Simulation summary

crystal, symmetry, method, remark, formation energy from the elements [eV/atom], expt.
TiSnSSe3, Pm, LDA, doubtful: it includes the strain energy of another functional's geometry, -0.72, -
GeSiCSn, Cm, LDA, -, 0.43, -
ScGaGeSiO7, P1, PBEsol, -, -2.50, -
PtPdSi2, P21/m, LDA, -, -0.70, -
gamma-TiCu, P4/nmm, PET-OMAD-S (machine-learned potential), -, -0.16, formation enthalpy = -22.25 kJ/mol (calorimetry)
Ag2Mg4Ga2Se7S, Pm, PBEsol, -, -0.83, -
Sn2Ge3Si3, Cm, PBE, doubtful: it includes the strain energy of another functional's geometry, 0.13, -
PbGeCTe, P3m1, rev-vdW-DF2, -, 0.34, -